DFT results

According to r2SCAN, hexagonal Ti3Sc2YB12 (P6mm, hexagonal) has a mean atomic volume of 9.5 Å3/atom.

At the r2SCAN level, hexagonal BeZr4SiB6 (P-6m2, hexagonal) shows a mean atomic volume of 11.3 Å3/atom.

At the HSEsol level, rhombohedral AlCdGe3Si3AsS (R3m, rhombohedral) shows a mean atomic volume of 21.9 Å3/atom.

At the r2SCAN+rVV10 level, cubic SF7B (F23, cubic) shows a mean atomic volume of 19.7 Å3/atom. In experiments on SF7B (Pnma), the volume is 13.77 Å³/atom (diffraction).